DFT results

Task: estimate the r2SCAN+U result for Gd3CuO6 [P-1].
Answer: bulk modulus 141 GPa

Task: estimate the r2SCAN result for Ti5Te [C2/m].
Answer: bulk modulus 113 GPa

Task: estimate the r2SCAN+rVV10 result for Th3AsTe3 [P21/m].
Answer: bulk modulus 55 GPa

Task: estimate the r2SCAN result for LiSr2Ge3 [Pnnm].
Answer: bulk modulus 43 GPa

Task: estimate the r2SCAN result for Sc2Ti2O7 [C2/m].
Answer: bulk modulus 147 GPa

Q: What does r2SCAN give for Eu2SiS4 [P21/m]?
A: The bulk modulus is 40 GPa.

Q: What does r2SCAN give for Mn4FeGa [Cm]?
A: The bulk modulus is 88 GPa.

Q: What does r2SCAN give for LaNiAu2 [Cmcm]?
A: The bulk modulus is 111 GPa.

Task: estimate the r2SCAN result for Sr4Ta2O9 [P-3c1].
Answer: bulk modulus 107 GPa

Task: estimate the r2SCAN result for Sc8C3N [R-3m].
Answer: bulk modulus 94 GPa

Task: estimate the r2SCAN+U result for FeW7(P2O7)8 [P-1].
Answer: bulk modulus 59 GPa

Task: estimate the PBEsol result for Hf6Os7Al16 [Fm-3m].
Answer: bulk modulus 173 GPa

Q: What does r2SCAN+rVV10 give for As16S17 [P1]?
A: The bulk modulus is 11 GPa.

Q: What does r2SCAN give for MnAg20Au15 [Pmm2]?
A: The bulk modulus is 122 GPa.

Task: estimate the r2SCAN+rVV10 result for PdSO3 (palladium sulfite) [P21/m].
Answer: bulk modulus 49 GPa

Task: estimate the r2SCAN result for ZrTi2C3 [P-3m1].
Answer: bulk modulus 247 GPa

Q: What does r2SCAN give for Sc2AsSe [P63/mmc]?
A: The bulk modulus is 89 GPa.

Task: estimate the r2SCAN result for UFe3B2 [P6/mmm].
Answer: bulk modulus 194 GPa

Measurements on ScVO4 (zircon, I41/amd) find a bulk modulus of 178 GPa (300 K, high-pressure powder XRD).
Q: What does r2SCAN+rVV10 give for scheelite-type scandium vanadate?
A: The bulk modulus is 179 GPa.

Task: estimate the r2SCAN result for LuHg5 [Cmmm].
Answer: bulk modulus 57 GPa

Q: What does r2SCAN+rVV10 give for CaPb15Se16 [Im-3m]?
A: The bulk modulus is 54 GPa.

Q: What does r2SCAN give for U2Pt2Cd [P4/mbm]?
A: The bulk modulus is 108 GPa.

Q: What does r2SCAN+rVV10 give for SnBi2Se [R-3m]?
A: The bulk modulus is 61 GPa.

Task: estimate the r2SCAN+rVV10 result for CsSmZnTe3 [Cmcm].
Answer: bulk modulus 22 GPa